Calculated properties

Q: What does rev-vdW-DF2 give for monoclinic Hf3SnZr4S16 (C2/m)?
A: The cell volume per atom is 22.1 A^3/atom.

Q: What does GGA-PBE give for tetragonal BaYAs (I4/mmm)?
A: The cell volume per atom is 28.7 A^3/atom.

Task: estimate the GGA-PBE result for HfTiC2 (R-3m).
Answer: cell volume per atom 11.4 A^3/atom

Q: What does DFT-LDA give for rock-salt zinc sulfide?
A: The cell volume per atom is 15.3 A^3/atom.
Measurements on ZnS (P63mc) find a volume of 19.81 Å³/atom (diffraction).

Q: What does GGA-PBEsol give for LaBiAl2O6 (P4/mmm)?
A: The cell volume per atom is 10.7 A^3/atom.

Q: What does MACE-MPA-0 (machine-learned potential) give for orthorhombic ZrIn2N3 (Immm)?
A: The cell volume per atom is 13.2 A^3/atom.

Task: estimate the GGA-PBE result for tetragonal Zn2CdHgS4 (P-42m).
Answer: cell volume per atom 23.1 A^3/atom

Q: What does GGA-PBE give for orthorhombic titanium monosilicide (Cmmm)?
A: The cell volume per atom is 14.6 A^3/atom.

Task: estimate the rVV10 result for monoclinic Pt2O2SeS (Pm).
Answer: cell volume per atom 15.3 A^3/atom

Q: What does GGA-PBEsol give for CuPt-ordered InGaSb2 (R3m)?
A: The cell volume per atom is 31.6 A^3/atom.

Task: estimate the MACE-MPA-0 (machine-learned potential) result for PdIn4 (Ccce).
Answer: cell volume per atom 24.5 A^3/atom

Task: estimate the DFT-LDA result for Ta5VN6 (P-6).
Answer: cell volume per atom 10.7 A^3/atom

Task: estimate the PBEsol+D3(BJ) result for cubic ordered Sn0.75Si0.25C (P-43m).
Answer: cell volume per atom 14.3 A^3/atom

Q: What does GGA-PBEsol give for orthorhombic MnFeNi (Pmmm) (remark: doubtful)?
A: The cell volume per atom is 10.4 A^3/atom.

Task: estimate the PET-MAD-S 1.6 (machine-learned potential) result for Cs2PdF6 (Fm-3m).
Answer: cell volume per atom 20.3 A^3/atom
In the lab, it shows a volume of 20.25 Å³/atom (diffraction).

Task: estimate the GGA-PBEsol result for monoclinic TaVO5 (P2_1/m).
Answer: cell volume per atom 12.8 A^3/atom
Experimentally, TaVO5 (Pnma) has a volume of 16.19 Å³/atom (diffraction).

Q: What does SevenNet-l3i5 (machine-learned potential) give for Ca9SnGe2O3 (P-3m1)?
A: The cell volume per atom is 21.8 A^3/atom.

Task: estimate the PET-OMat-S+D3(BJ) (machine-learned potential) result for magnesium oxide.
Answer: cell volume per atom 9.3 A^3/atom
In experiments on it, the volume is 9.44 Å³/atom (diffraction).

Q: What does GGA-PBE give for monoclinic Ba2ZrRuO6 (C2/m)?
A: The cell volume per atom is 14.4 A^3/atom.

Q: What does PET-MAD-S 1.6 (machine-learned potential) give for tetragonal NaBaInGa2P4 (P-42m)?
A: The cell volume per atom is 26.7 A^3/atom.

Task: estimate the SevenNet-0 (machine-learned potential) result for A15 Ta3Sb.
Answer: cell volume per atom 18.6 A^3/atom
Measurements on it find a volume of 18.24 Å³/atom (diffraction).

Task: estimate the PET-MAD-S 1.6 (machine-learned potential) result for orthorhombic HfZrTiN3 (Imm2).
Answer: cell volume per atom 11.2 A^3/atom

Q: What does r²SCAN give for hcp silver (P6_3/mmc)?
A: The cell volume per atom is 17.3 A^3/atom.
In the lab, Ag (P63/mmc) shows a volume of 17.81 Å³/atom (diffraction).

Q: What does r²SCAN give for AgInTe2 (I-42d)?
A: The cell volume per atom is 34.1 A^3/atom.
Experiment gives it a volume of 33.02 Å³/atom (diffraction).

Q: What does PET-MAD-S 1.6 (machine-learned potential) give for GeCSi6 (Cm)?
A: The cell volume per atom is 17.6 A^3/atom.

Q: What does GGA-PBE give for tetragonal Bi2Ta3NbGe4Sb2 (I4mm)?
A: The cell volume per atom is 20.4 A^3/atom.

Task: estimate the DFT-LDA result for MoTe2 (P21/m).
Answer: cell volume per atom 24.8 A^3/atom
In experiments on MoTe2 (P63/mmc), the volume is 24.96 Å³/atom (diffraction).

Q: What does LAK give for Cd4Te3S (P-43m)?
A: The cell volume per atom is 34.5 A^3/atom.

Task: estimate the GGA-PBE result for cubic Si4GeC3 (P-43m).
Answer: cell volume per atom 12.8 A^3/atom

Q: What does PBE+D3(BJ) give for orthorhombic LiNO2 (Imm2)?
A: The cell volume per atom is 10.3 A^3/atom.

Task: estimate the DFT-LDA result for orthorhombic nickel monosilicide (Pnma).
Answer: cell volume per atom 11.6 A^3/atom
In the lab, it shows a volume of 12.15 Å³/atom (diffraction).

Q: What does SevenNet-0 (machine-learned potential) give for tetragonal HfPtBi (I4mm)?
A: The cell volume per atom is 23.1 A^3/atom.